| crystal | space group | system | method | remark | result | observed |
|---|---|---|---|---|---|---|
| TiN | - | +1.5% equibiaxial strain in (001) | PBEsol | - | ρ_calc 5.400 g/cc; average distance from each atom to its closest neighbor 2.089 Å; shortest bond length from Ti to its first coordination sphere 2.089 Å; largest Ti–ligand distance in the first coordination shell 2.134 Å; strain component in the direction normal to (001) -0.612 % | unstrained TiN (Fm-3m): density 5.43 g/cm³ (theoretical density) |
| NiFe | C2/m, #12 | uniaxially strained by +1.6% along [001] | PBEsol | - | magnetic moment 1.63 μB/atom | unstrained NiFe (alloy, Fm-3m): saturation moment per atom 1.64 μB (magnetic induction) |
| SrPd2BiP | I4mm | - | PBEsol | - | volume 21.3 A^3/atom | - |
| ordered GeS₀.₂₅Se₀.₇₅ | Pm, #6 | - | LDA | doubtful | mh* (harmonic average over directions) 0.544 m₀ | - |